Computed values

Measurements on SnSe (Pnma) find a band gap of 0.88 eV (polycrystal, 95% dense, UV-Vis-NIR reflectance). According to DFT-HSE06, SnSe (tin monoselenide) [I4/mmm] (remark: doubtful) has a theoretical energy gap of 0.38 eV.

At the DFT-PBEsol level, a neutral Si vacancy (V(Si)) (3-fold site) in Zr3Ni2Si4 [C2/m] (27-atom simulation cell, with respect to the elemental phases) shows a formation energy E_f of 2.54 eV.

According to DFT-r2SCAN, Co3NiAl3 (11-20) [R3m] (4.0 Å thin film) has a net spin moment of 0.86 μB/atom.

According to DFT-PBEsol, In2GaTe3 (100) [C2/m] (6.4 Å thin film) has a γ_surf of 0.43 J m-2.

Experimentally, ScVO4 (I41/amd) has an optical gap of 3.49 eV (77 K, lowest band of the luminescence excitation spectrum). According to HSE12, zircon-type scandium vanadate [I41/amd] has a theoretical maximum gap around the Fermi energy of 4.651 eV and a theoretical occupied-unoccupied gap of 4.651 eV.

At the HSE06+D3 level, an isolated sheet of MgPbBr4 [P2/m] (1L) shows a mean nearest-neighbour distance of 2.755 angstrom, a thickness t measured between outermost atomic centres of 3.226 angstrom, a unit cell dimension a of 4.069 angstrom and a length of lattice vector b of 7.348 angstrom.

According to r2SCAN+D3(BJ), K2CdSnS4 [C2] has a directionally averaged hole effective mass (harmonic mean) of 0.964 mₑ.

At the DFT-r2SCAN level, LuCu2O4 [I41/a] shows a density of states N(E) averaged over approximately EF ± 0.4 eV of 0.245 states/eV per atom, a spin polarization near EF of 88.50 % and a max. atomic spin moment ms of 0.321 μB.

At the rVV10 level, Se substituting for S (site 2 of 3) in Ta2PdS6 [C2/m] (1 in 18) shows a substitutional energy of 0.52 eV.

According to DFT-r2SCAN, Ca2IrZn6 [P-3m1] has a cell volume per atom of 17.8 A^3/atom.

According to DFT-r2SCAN, V3Si5Ge [C2] has a mass density of 5.267 g/cc, a mean nearest-neighbour distance of 2.475 angstrom, a unit cell dimension a of 4.575 angstrom, a length of lattice vector b of 7.925 angstrom, a unit cell dimension c of 6.363 angstrom and an angle β between the conventional lattice vectors a and c of 90.04 deg.

According to DFT (LDA), Sr2Ca2SbBiO [I4mm] has a theoretical energy gap of 0.73 eV.

According to MACE-MPA-0 (machine-learned potential), N-site P (P(N)) in Fe7InN2 [Fm-3m] (on 1 of 8 sublattice sites) has a substitutional energy of 0.31 eV.

According to DFT-HSE06, a neutral Ge-on-Al antisite defect (Ge(Al)) (4-fold site) in LaAgAl4Ge2 [R-3m] (32-atom simulation cell, with respect to the elemental phases) (remark: doubtful: it includes the strain energy of another functional's geometry) has a formation energy E_f of 1.15 eV.

At the DFT-r2SCAN level, a (001) surface slab of AuAg4 (thickness ≈ 10 Å, indexed as {100} in the underlying cubic cell) shows a density of states N(E) averaged over approximately EF ± 0.2 eV of 0.255 states/eV per atom.

According to PBEsol+D3(BJ), a neutral O vacancy (site 3 of 4) in SiP2O7 [P21/c] (40-atom cell) has a theoretical maximum gap around the Fermi energy of 4.048 eV and a theoretical occupied-unoccupied gap of 4.048 eV.